{"compound": "O₄TaTi", "space_group": "Cmmm", "method": "LDA", "average DOS within approximately ±0.2 eV of the Fermi level [states/eV per atom]": 0.593, "highest spin magnetic moment among all atomic sites [μB]": 0.000}
{"compound": "1T-PdTe₂", "system": "at 2 GPa", "method": "PBEsol", "average DOS within approximately ±0.2 eV of the Fermi level [states/eV per atom]": 0.473, "mean magnitude of the group velocity on the Fermi surface [10⁵ m/s]": 6.993}
{"compound": "TiMoC", "space_group": "R3m", "method": "SCAN", "average DOS within approximately ±0.2 eV of the Fermi level [states/eV per atom]": 0.684, "mean magnitude of the group velocity on the Fermi surface [10⁵ m/s]": 2.630}
{"compound": "rock-salt AlAs", "method": "PBE", "average DOS within approximately ±0.2 eV of the Fermi level [states/eV per atom]": 0.417, "mean magnitude of the group velocity on the Fermi surface [10⁵ m/s]": 7.411, "arithmetic mean of the Voigt and Reuss shear moduli [GPa]": 33.19, "isotropic Young's modulus in the Voigt–Reuss–Hill (VRH) scheme [GPa]": 87.78, "ν (Hill average)": 0.322, "polycrystalline longitudinal sound velocity [km/s]": 5.283, "measured": "AlAs (F-43m): shear modulus = 42.4 GPa, Young's modulus = 116 GPa, longitudinal speed of sound = 5.7 km/s (approximate, derived from GaAs/AlAs superlattice line frequencies with elastic model, along growth axis, Raman folded acoustic phonons); AlAs (zincblende, F-43m): Poisson's ratio = 0.3"}
{"compound": "alpha-Zr", "space_group": "P6₃/mmc", "method": "optB88-vdW", "average DOS within approximately ±0.2 eV of the Fermi level [states/eV per atom]": 1.142, "mean magnitude of the group velocity on the Fermi surface [10⁵ m/s]": 3.200}
{"compound": "L12 GeNi₃", "method": "r²SCAN", "remark": "doubtful", "average DOS within approximately ±0.2 eV of the Fermi level [states/eV per atom]": 0.485}
{"compound": "A15 Nb₃Os", "space_group": "Pm3̄n", "method": "TPSS", "average DOS within approximately ±0.2 eV of the Fermi level [states/eV per atom]": 0.650}
{"compound": "AgS₃", "space_group": "Im3̄m", "method": "PBE", "remark": "doubtful", "average DOS within approximately ±0.2 eV of the Fermi level [states/eV per atom]": 0.449, "mean magnitude of the group velocity on the Fermi surface [10⁵ m/s]": 6.800}
{"compound": "NaCl-type BiHo", "system": "strained +4.5% in shear between [110] and [001]", "method": "PBE", "average DOS within approximately ±0.2 eV of the Fermi level [states/eV per atom]": 8.910, "mean magnitude of the group velocity on the Fermi surface [10⁵ m/s]": 0.338, "spin polarization around the Fermi energy [%]": -96.06, "highest spin magnetic moment among all atomic sites [μB]": 3.627, "measured": "unstrained BiHo (tetragonally distorted rock-salt, antiferromagnetic, Fm-3m): ordered moment = 10.3 μB (single crystal, for Ho, single-crystal neutron diffraction refinement)"}
{"compound": "NiPtSi₂", "space_group": "P4mm", "method": "PBEsol", "average DOS within approximately ±0.2 eV of the Fermi level [states/eV per atom]": 0.258, "mean magnitude of the group velocity on the Fermi surface [10⁵ m/s]": 5.492}
{"compound": "rhombohedral Bi", "space_group": "R-3m", "system": "+4.5% shear strain between [0001] and [11-20]", "method": "r²SCAN", "remark": "doubtful: the average over energy may be far from the value at the Fermi level itself, and can even change the other way", "average DOS within approximately ±0.2 eV of the Fermi level [states/eV per atom]": 0.071}
{"compound": "Heusler MnNi₂Sn", "space_group": "Fm3̄m", "method": "PBEsol", "average DOS within approximately ±0.2 eV of the Fermi level [states/eV per atom]": 0.660, "mean magnitude of the group velocity on the Fermi surface [10⁵ m/s]": 4.401, "spin polarization around the Fermi energy [%]": -27.68, "arithmetic mean of the Voigt and Reuss shear moduli [GPa]": 40.02, "isotropic Young's modulus in the Voigt–Reuss–Hill (VRH) scheme [GPa]": 111.0, "C11 [GPa]": 175.6}
{"compound": "PtCu2Al3", "space_group": "P4/mmm", "method": "PBEsol", "average DOS within approximately ±0.2 eV of the Fermi level [states/eV per atom]": 0.270, "unscreened plasma energy averaged over polarisation directions [eV]": 6.397, "unscreened plasma energy in the basal plane [eV]": 7.158, "Drude plasma frequency for light polarized along c [eV]": 4.505, "bulk resistivity × MFP, directional mean [10⁻¹⁶ Ω m²]": 11.54, "in-plane ρλ product [10⁻¹⁶ Ω m²]": 9.505}
{"compound": "NbTaW₂", "space_group": "P2/m", "method": "PBE", "average DOS within approximately ±0.2 eV of the Fermi level [states/eV per atom]": 0.682}
{"compound": "Si₄TaWZr₂", "space_group": "Pmmm", "system": "at 2.5 GPa", "method": "PBEsol", "average DOS within approximately ±0.2 eV of the Fermi level [states/eV per atom]": 0.571}
{"compound": "RuFe2Ni", "space_group": "P4/mmm", "method": "SCAN", "average DOS within approximately ±0.2 eV of the Fermi level [states/eV per atom]": 1.073, "spin polarization around the Fermi energy [%]": -39.14, "highest spin magnetic moment among all atomic sites [μB]": 3.183}
{"compound": "AlP", "space_group": "R3̄m", "method": "PBE", "average DOS within approximately ±0.2 eV of the Fermi level [states/eV per atom]": 0.437, "mean magnitude of the group velocity on the Fermi surface [10⁵ m/s]": 14.02}
{"compound": "monoclinic BaBiO₃", "space_group": "C2/m", "system": "+1% (001) biaxial strain", "method": "PBEsol", "average DOS within approximately ±0.2 eV of the Fermi level [states/eV per atom]": 0.039, "strain energy [meV/atom]": 1.524, "avg. in-plane stress (+ = tension) [GPa]": 1.664}
{"compound": "La2HgPbSi2", "space_group": "Imm2", "method": "PBE", "average DOS within approximately ±0.2 eV of the Fermi level [states/eV per atom]": 0.379}
{"compound": "AuGeHf", "space_group": "I4/mmm", "method": "PBE", "average DOS within approximately ±0.2 eV of the Fermi level [states/eV per atom]": 0.267}
{"compound": "C₅Nb₃Ta₂", "space_group": "Immm", "method": "PW91", "remark": "doubtful", "average DOS within approximately ±0.2 eV of the Fermi level [states/eV per atom]": 0.345}
{"compound": "MnFe3", "space_group": "P-6m2", "method": "WC", "average DOS within approximately ±0.2 eV of the Fermi level [states/eV per atom]": 1.187, "mean magnitude of the group velocity on the Fermi surface [10⁵ m/s]": 3.222}
{"compound": "AgCeCuGe₂", "space_group": "I4̄m2", "system": "-1% (001) biaxial strain", "method": "PBE", "remark": "doubtful", "average DOS within approximately ±0.2 eV of the Fermi level [states/eV per atom]": 1.512, "spin polarization around the Fermi energy [%]": 78.29}
{"compound": "HfN₂Ta", "space_group": "P6̄m2", "method": "r²SCAN", "average DOS within approximately ±0.2 eV of the Fermi level [states/eV per atom]": 0.320, "mean magnitude of the group velocity on the Fermi surface [10⁵ m/s]": 4.933}
{"compound": "rock-salt HfN", "method": "r²SCAN", "average DOS within approximately ±0.2 eV of the Fermi level [states/eV per atom]": 0.289}
{"compound": "CNb", "space_group": "Fm3̄m", "system": "constrained to the VC lattice", "method": "PBE", "average DOS within approximately ±0.2 eV of the Fermi level [states/eV per atom]": 0.294, "mean magnitude of the group velocity on the Fermi surface [10⁵ m/s]": 9.442, "unscreened plasma energy averaged over polarisation directions [eV]": 8.747, "bulk resistivity × MFP, directional mean [10⁻¹⁶ Ω m²]": 6.139}
{"compound": "Si₄Ti₃V", "space_group": "Pm", "method": "PBE", "average DOS within approximately ±0.2 eV of the Fermi level [states/eV per atom]": 0.544}
{"compound": "SiGe", "space_group": "P2/c", "method": "PBE", "average DOS within approximately ±0.2 eV of the Fermi level [states/eV per atom]": 0.392}
{"compound": "C₄GeSi₃", "space_group": "Pmm2", "system": "-3% (001) biaxial strain", "method": "LDA", "average DOS within approximately ±0.2 eV of the Fermi level [states/eV per atom]": 0.205, "strain energy [meV/atom]": 28.36, "avg. in-plane stress (+ = tension) [GPa]": -13.05}
{"compound": "Co₂IrRh", "space_group": "R3̄m", "method": "PBEsol", "average DOS within approximately ±0.2 eV of the Fermi level [states/eV per atom]": 1.391, "mean magnitude of the group velocity on the Fermi surface [10⁵ m/s]": 3.569, "spin polarization around the Fermi energy [%]": -17.43, "highest spin magnetic moment among all atomic sites [μB]": 1.742}
{"compound": "CaSnS3", "space_group": "P4mm", "method": "PBE", "average DOS within approximately ±0.2 eV of the Fermi level [states/eV per atom]": 0.166}
{"compound": "GeMo₂Si₅W", "space_group": "Cm", "system": "-1.2% [010] uniaxial strain", "method": "WC", "average DOS within approximately ±0.2 eV of the Fermi level [states/eV per atom]": 0.096}